Calculated properties

At the optB86b-vdW level, hexagonal ZnMn2C (P6_3/mmc) shows a density of states within about 0.4 eV of the Fermi energy of 0.704 states/eV per atom, a spin polarization around the Fermi energy of 8.81 % and a maximum spin magnetic moment on a single atom of 1.959 μB. According to AM05, orthorhombic ordered Cs2CaCl2I0.5Br1.5 (Amm2) (remark: doubtful) has a directionally averaged hole effective mass (harmonic mean) of 1.838 m_0. At the PBEsol+DMFT level, cubic Co4HfSc (F-43m) shows a largest long-lived d-shell local moment in the paramagnetic state of 0.243 μB and a largest instantaneous d-electron local moment of 1.466 μB. According to r²SCAN, Ge at the Cu position (GeCu) in wurtzite-stannite ZnCu2SiSe4 (1 of 8 replaced) (remark: doubtful) has a theoretical largest eigenvalue gap in the neighborhood of the Fermi level of 0.574 eV. In the lab, undoped ZnCu2SiSe4 (wurtz-stannite, Pmn21) shows a band gap of 2.2 eV (300 K, indirect). According to r²SCAN, a (0001)-oriented surface of hexagonal Sn3Ni2 (P6_3/mmc) (6.2-Å-thick slab) has a surface energy per unit area of 0.86 J/m². At the PBEsol level, Zn at the Ga position (ZnGa) in tetragonal Ga2Au (I4/mmm) (1-in-16 doping, with -1% equibiaxial strain parallel to (001)) shows a substitutional energy of 0.23 eV. According to DD-r²SCANH, a neutral Xe interstitial in RbNaCuAs (P21/m) (32-atom cell) has a theoretical largest eigenvalue gap in the neighborhood of the Fermi level of 1.706 eV and a theoretical E_LUMO − E_HOMO of 1.706 eV. According to r²SCAN+rVV10, Sb at the Se position (SbSe) (site 6 of 6) in trigonal Mo2TiSe6 (P3m1) (1 of 24 replaced) has an a of 3.379 Å, a cell parameter along the c axis of 19.15 Å, a mean distance between the dopant and its 3 nearest neighbours of 2.733 Å and a relative change in mean atomic volume of -0.020 %. At the rMS-RPBEl level, a two-dimensional crystal of ordered NiSe1.5S0.5 shows an E_vac − E_CBM of 4.77 eV. At the r²SCAN level, the (110) surface of Ag3Cu7 (P4mm) (7.7 Å film) shows a surface energy per unit area of 1.38 J/m². At the PET-OMat-S (machine-learned potential) level, a (010)-oriented surface of orthorhombic ordered Mg0.5Hg0.5S (Pna2_1) (8.1-Å-thick slab) shows a surface energy per unit area of 0.30 J/m². At the r²SCAN level, tetragonal Y2Mg3 (P4/mmm) shows an a of 3.766 Å, a cell parameter along the c axis of 18.81 Å, a density ρ of 3.121 g cm⁻³, a mean nearest-neighbor separation of 3.231 Å and a min. internuclear distance of 3.141 Å. At the HSE06 level, Mg4LaCePtCu (Amm2) shows a density of states within about 0.4 eV of the Fermi energy of 0.449 states/eV per atom, a spin polarization around the Fermi energy of 2.84 % and a maximum spin magnetic moment on a single atom of 0.999 μB. At the TM level, scheelite VTmO4 shows a net magnetization of 0.33 μ_B/atom. At the HSE06 level, neutral interstitial B (B_i) in hexagonal In2PdY6 (P-62m) (27-atom simulation cell, with respect to the elemental phases) (remark: doubtful: it includes the strain energy of another functional's geometry) shows a formation energy E_f of -0.02 eV. According to HSE12s, a (110)-oriented surface of full-Heusler SnNi2Nb (8.7-Å-thick slab) has a density of states within about 0.2 eV of the Fermi energy of 0.429 states/eV per atom. At the PBEsol level, a (001)-oriented surface of orthorhombic Co5TaTi6 (Immm) (6.3-Å-thick slab) shows a mean nearest-neighbor separation of 2.488 Å, a slab thickness between the outermost nuclei of 4.326 Å and a min. internuclear distance of 2.373 Å. At the HSE12 level, a two-dimensional crystal of monoclinic GaInSe3 (P2_1/m) (3 monolayers) shows a theoretical energy gap of 2.15 eV. According to PBEsol, the (110) surface of MoRh2Al (P4/mmm) (6.0 Å film) has a workfunction of 4.72 eV. At the PBEsol level, trigonal PtRh2Mn3 (P-3m1) shows a softest optical mode frequency at q = 0 (negative if unstable) of 74.25 cm-1. According to r²SCAN+rVV10, In at the Pd position (InPd) in monoclinic Cu3Ni4Pd (P2/c) (1 of 4 replaced) has a density of states within about 0.4 eV of the Fermi energy of 0.861 states/eV per atom, a total spin magnetic moment of the cell of 9.668 μB and a maximum spin magnetic moment on a single atom of 0.714 μB. According to HSE06, a neutral Si vacancy in Ti4SiC2S (P-6m2) (32-atom cell, from the pure elements) (remark: doubtful: it includes the strain energy of another functional's geometry) has a formation energy E_f of 2.15 eV. According to r²SCAN, a neutral Ga vacancy (VGa) in monoclinic ordered Ga0.2Al0.8N (Cm) (supercell size: 50 atoms) has a total spin magnetic moment of the cell of 3 μB and a maximum spin magnetic moment on a single atom of 0.545 μB. At the rev-vdW-DF2 level, tetragonal AgRhMg6 (I4/mmm) shows a density of states within about 0.2 eV of the Fermi energy of 0.321 states/eV per atom. At the r²SCAN+rVV10 level, Ni at the Zr position (NiZr) in monoclinic ZrS3 (P2_1/m) (1 of 8 replaced) shows a theoretical largest eigenvalue gap in the neighborhood of the Fermi level of 0.733 eV and a theoretical E_LUMO − E_HOMO of 0.483 eV. Experimentally, undoped ZrS3 (P21/m) has a band gap of 2.0 eV (roughly, at an unstated temperature). According to PBEsol, S at the P position (SP) (site 1 of 2) in hexagonal ZrP (P6_3/mmc) (1 of 16 replaced) has a substitutional energy of -0.34 eV. At the r²SCAN level, a neutral Y vacancy (VY) in trigonal Lu3YLa2O9 (P3m1) (supercell size: 60 atoms) shows a maximum spin magnetic moment on a single atom of 0.459 μB. According to PBEsol, triclinic Pd4Pt2Fe4CrMn (P-1) has a formation enthalpy of -0.06 eV/atom. At the HSE06 level, monoclinic WCaSr2O6 (P2_1/c) shows a theoretical largest eigenvalue gap in the neighborhood of the Fermi level of 4.706 eV and a theoretical E_LUMO − E_HOMO of 4.706 eV. As measured, it has a band gap of 3.51 eV (double perovskite, powder, optical gap quoted from earlier work). According to HSE06, Co substituting for Pd (6-fold site) in Pd2TlSe3 (P-3m1) (1 in 12) (remark: doubtful) has a theoretical largest eigenvalue gap in the neighborhood of the Fermi level of 0.507 eV and a theoretical E_LUMO − E_HOMO of 0.000 eV. According to LDA (VWN), SrPbTe2 (P-31m) has a theoretical energy gap of 0.77 eV. At the PBEsol level, a (010)-oriented surface of monoclinic NiVGe (P2_1/m) (12.1-Å-thick slab) shows a surface energy per unit area of 2.19 J/m².